First-principles data

| crystal | space group | theory | remark | result | expt. |
|---|---|---|---|---|---|
| monoclinic Ni(NO3)2 | P21/c, no. 14 | r2SCAN+U | - | largest local moment 1.71 Bohr magnetons; Js 0.00 T; energy by which FM order is favored over the best competing order -1 meV per magnetic atom | - |
| monoclinic NiCo2Te4 | C2/m, no. 12 | r2SCAN | - | largest local moment 0.52 Bohr magnetons; Js 0.00 T; absolute value of the spin polarization at EF 0.00 %; energy by which FM order is favored over the best competing order -7 meV per magnetic atom | - |
| rhombohedral Ca2P | R-3m, no. 166 | r2SCAN | the magnetic order is undecided | largest local moment 0.07 Bohr magnetons; Js 0.08 T; absolute value of the spin polarization at EF 32 % | - |
| trigonal FeCo2 | P-3m1, no. 164 | r2SCAN | - | largest local moment 2.99 Bohr magnetons; Js 2.31 T; absolute value of the spin polarization at EF 68 %; energy by which FM order is favored over the best competing order 287 meV per magnetic atom | - |
| cubic La2Bi2O7 | Fd-3m, no. 227 | r2SCAN | the magnetic order is undecided | largest local moment 0.05 Bohr magnetons; Js 0.03 T; absolute value of the spin polarization at EF 33 % | - |
| WCoPt | Imm2 | r2SCAN | - | largest local moment 1.28 Bohr magnetons; Js 0.00 T; absolute value of the spin polarization at EF 0.00 %; energy by which FM order is favored over the best competing order -49 meV per magnetic atom | - |
| tetragonal NaFe2As2 | I4/mmm, no. 139 | r2SCAN | - | largest local moment 2.88 Bohr magnetons; Js 0.00 T; absolute value of the spin polarization at EF 0.00 %; energy by which FM order is favored over the best competing order -212 meV per magnetic atom | - |
| tetragonal IrSi2 | P4/mmm, no. 123 | r2SCAN+rVV10 | - | largest local moment 0.33 Bohr magnetons; Js 0.12 T; absolute value of the spin polarization at EF 36 %; energy by which FM order is favored over the best competing order 7.2 meV per magnetic atom | - |
| α-VO(SO4) | P4/n | r2SCAN+U | - | largest local moment 0.73 Bohr magnetons; Js 0.15 T; energy by which FM order is favored over the best competing order 0.6 meV per magnetic atom | - |
| Fe2CoPt | Fm-3m | r2SCAN | - | largest local moment 3.23 Bohr magnetons; Js 1.99 T; absolute value of the spin polarization at EF 75 %; energy by which FM order is favored over the best competing order 145 meV per magnetic atom | - |
| Chevrel-phase SrMo6S8 | - | r2SCAN | - | largest local moment 0.16 Bohr magnetons; Js 0.07 T; absolute value of the spin polarization at EF 19 %; energy by which FM order is favored over the best competing order 5 meV per magnetic atom | - |
| NiPd3Cu4 | Im-3m | r2SCAN | - | largest local moment 0.79 Bohr magnetons; Js 0.09 T; absolute value of the spin polarization at EF 51 %; energy by which FM order is favored over the best competing order 11 meV per magnetic atom | - |
| orthorhombic Ni3V2O8 | Cmce, no. 64 | r2SCAN+U | the magnetic order is undecided | largest local moment 1.68 Bohr magnetons; Js 0.17 T; energy by which FM order is favored over the best competing order 0.0 meV per magnetic atom | ordered moment 2.28 μB (single crystal, for Ni, 0.1 K, single-crystal neutron diffraction) |
| tetragonal MgRhBi | I4/mmm, no. 139 | r2SCAN+rVV10 | - | largest local moment 0.40 Bohr magnetons; Js 0.00 T; absolute value of the spin polarization at EF 0.00 %; energy by which FM order is favored over the best competing order -10 meV per magnetic atom | - |
| KMnTe2 | I-4m2 | r2SCAN | - | largest local moment 4.15 Bohr magnetons; Js 0.35 T; absolute value of the spin polarization at EF 100 %; energy by which FM order is favored over the best competing order 33 meV per magnetic atom | - |
| tetragonal Mn2Al3 | I4/mmm, no. 139 | r2SCAN | - | largest local moment 3.07 Bohr magnetons; Js 0.00 T; absolute value of the spin polarization at EF 0.00 %; energy by which FM order is favored over the best competing order -28 meV per magnetic atom | - |